First-principles data

Crystal & Symmetry & System & Functional & Remark & Calculated band gap Eg [eV] & lab value \\
\hline
SmMnSi & P4/nmm & (100) surface, 7.8 Å film & PBEsol+DMFT & 4f levels left out & 0.0 & - \\
orthorhombic ordered K0.6Na0.4I & Immm & - & r2SCAN+D3(BJ)-ATM & - & 4.5 & - \\
ScIrPtZn & F-43m & - & OFR2 & - & 0.0 & - \\
monoclinic S8 Se2 Ta2 W3 & Cm & two-dimensional (2D) nanosheet, N = 2 layers & r2SCAN meta-GGA & - & 0.0 & - \\
monoclinic Lu1 S4 Te2 Y3 & C2 & - & DFT (PBEsol) & doubtful: it relaxed to a cell whose proportions differ from the given one's by over 8% & 1.6 & - \\
tetragonal As2 Bi1 Ga4 P1 & P-42m & - & mBJ & - & 0.5 & - \\
tetragonal Nb2 Pd1(100) & I4/mcm & 6.3 Å slab & DFT (PBEsol) & - & 0.0 & - \\
orthorhombic CaZrO3 & Pnma & - & rSCAN & - & 4.5 & - \\
Nb8Ni & I4/mmm & (110) surface, 20.3 Å film & HSE06 hybrid DFT & - & 0.0 & - \\
MgLa2P2 & - & (100) film, about 12 Å thick (on the ordered crystal's own axes) & HSE06 hybrid DFT & - & 0.0 & - \\
trigonal Se1 Ta1 Te1 & P3m1 & two-dimensional (2D) nanosheet, N = 4 layers & rVV10 & - & 0.0 & - \\
tetragonal Pt5 W1 Zn4(110) & P4/mmm & 7.9 Å slab & HSE06 hybrid DFT & - & 0.0 & - \\
monoclinic Co1 Ir1 Rh2 Zr4 & Pm & - & HSE06 hybrid DFT & - & 0.0 & - \\
rhombohedral Mn3 Pt1 S8 & R-3m & - & PBEsol+DMFT & - & 0.8 & - \\
rhombohedral Hf1 S6 V1 Zr1 & R3 & - & DFT (PBEsol) & - & 0.0 & - \\
Li4CuNBr2 & Immm & (100) surface, 9.1 Å film & HSE06 hybrid DFT & - & 0.8 & - \\
monoclinic Ge2 Hf2 Ni1(001) & C2/m & 8.5 Å slab & r2SCAN meta-GGA & - & 0.0 & - \\
trigonal Al6 Cu2 Ru1(11-20) & P-3m1 & 8.1 Å slab & r2SCAN meta-GGA & - & 0.0 & - \\
orthorhombic Al2 Ru1 & Fddd & - & SCAN & doubtful: the gap is so narrow that the bands may be crossed or inverted & 0.1 & band gap = 0.3 eV (polycrystal, 95% dense, Arrhenius fit of resistivity above 500 K) \\
rhombohedral Mo1 Pd2(0001) & R-3m & 13.4 Å slab & DFT (PBEsol) & - & 0.0 & - \\
monoclinic Mo4 Ta1 Ti2 W2(100) & C2/m & 19.1 Å slab & HSE06 hybrid DFT & - & 0.0 & - \\
tetragonal Ta5 W4 Zn1 & P4/mmm & - & HISS & - & 0.0 & - \\
monoclinic Ir1 O4 Sc1(001) & P21/c & 10.6 Å slab & HISS+SOC & doubtful & 1.1 & - \\
orthorhombic P1 S3 Tl1(110) & Immm & 5.1 Å slab & HSE06 hybrid DFT & - & 3.0 & - \\
HfNbMn2 & P4/mmm & (110) surface, 6.5 Å film & PBEsol+DMFT & - & 0.0 & - \\
Mg1 Pd2 Zr1 & - & (110)-oriented film, approximately 9 Å thick & HSE06 hybrid DFT & - & 0.0 & - \\
trigonal Be2 Mg1 P2(11-20) & P-3m1 & 9.1 Å slab & HSE06 hybrid DFT & - & 1.5 & - \\
Zr4C3P & R-3m & (11-20) surface, 5.1 Å film & HSE06 hybrid DFT & - & 0.0 & - \\
tetragonal Hf4 Mo1 Pd1 & P4/mmm & - & DFT-LDA & - & 0.0 & - \\
orthorhombic Nb5 Sc1 Ta3 & Imm2 & - & HSE06 hybrid DFT & - & 0.0 & - \\
AgCd2GaS4 & I-42m & (100) surface, 5.7 Å film & HSE12 & - & 2.8 & bulk AgCd2GaS4 (Pmn21): band gap = 2.28 eV (single crystal, 297 K, optical absorption edge) \\
trigonal Mg1 N2 Zn2(10-11) & P-3m1 & 10.2 Å slab & HSE06 hybrid DFT & - & 1.2 & - \\